When CsRbPt3S4 (Cmmm) is calculated with DFT-r2SCAN, the volume is 26.5 Å³/atom.

When C4TaZr3 (P-6m2) is calculated with DFT-PBE, the energy of formation is -0.63 eV/atom.

When Co4MnNi3 (P-4m2) (-0.8% (100) biaxial strain) is calculated with DFT-PBEsol, the net moment is 1.34 μB/atom.

When CaNaO2 (P4/mmm) is calculated with r²SCAN+rVV10 (remark: doubtful), the density of states within about 0.4 eV of the Fermi level is 1.069 states/eV per atom.

We ran PET-OMat-S (machine-learned potential) on Ga2IrMn (P4/mmm) (uniaxially strained by +0.5% along [100]) and found that its volume is 14.1 Å³/atom.

We ran DFT-PBE on Sn2GeSeTe2 (P-3m1) and found that its volume is 29.6 Å³/atom.

When Mo7CrN8 (P3m1) (+2.4% biaxial strain in the (0001) plane) is calculated with DFT-PBEsol, the volume is 9.9 Å³/atom.

When C2N4Nb3Zr3 (P4mm) (+1.5% (001) biaxial strain) is calculated with DFT-PBE, the density of states within about 0.4 eV of the Fermi level is 0.377 states/eV per atom and the mean in-plane stress, positive in tension is 9.118 GPa.

When aluminum oxide (Al2O3) (Pna21) (-1% (001) biaxial strain) is calculated with DFT-r2SCAN, the lattice constant a is 4.788 Å, the lattice constant b is 8.228 Å, the lattice constant c is 8.998 Å, the density is 3.821 g/cm³, the mean distance to the nearest neighbour is 1.791 Å and the shortest distance from O to its first shell of neighbours is 1.734 Å. In the lab, Al2O3 (Pna21) shows a = 4.844, b = 8.33, c = 8.955 Å (diffraction, on the paper's own axes). In the lab, unstrained Al2O3 (κ, Pna21) shows a density of 3.72 g/cm³.

We ran optB88-vdW on Cd3SSeTe (Imm2) and found that its mean electron mass is 0.06 m_e.

We ran PET-OMat-S (machine-learned potential) on WMoCo6 (P-6m2) (+3.6% shear strain between [1-100] and [0001]) and found that its energy relative to the unstrained cell is 5.416 meV/atom and its shear stress is 4.217 GPa.

When Fe2P2Sr (I4/mmm) is calculated with rSCAN (remark: doubtful: it includes the strain energy of another functional's geometry), the energy of formation is -0.71 eV/atom.

When Ge6PbSi4Sn (Pm) (-4.5% (010) biaxial strain) is calculated with PET-OMat-S (machine-learned potential), the volume is 23.3 Å³/atom.

We ran DFT-PBE on AlCu2Ni (F-43m) (10 GPa) and found that its calculated band gap is 0.00 eV.

We ran PBE+D3 on ordered In0.25Ga0.75Se (Cm) (under uniaxial strain of +2.25% in the [100] direction, other dimensions fixed) and found that its hole mass (harmonic mean over directions) is 0.227 m_e.

We ran GW (G0W0 from LDA) on tungsten disulfide (WS2) (P63/mmc) (+2.4% (0001) biaxial strain, out-of-plane dimension fixed) and found that its calculated band gap is 1.27 eV. In the lab, unstrained WS2 (2H, P63/mmc) shows a band gap of 1.35 eV (bulk).